Calculated properties

Q: What does MACE-MPA-0 (machine-learned potential) give for Mg3HfTi2Cu6 (Cmmm)?
A: The bulk modulus is 83 GPa.

When MgH2 (Pbcn) is measured, the bulk modulus is 44 GPa (295 K).
Task: estimate the vdW-DF-C09 result for α-PbO2-type MgH2.
Answer: bulk modulus 48 GPa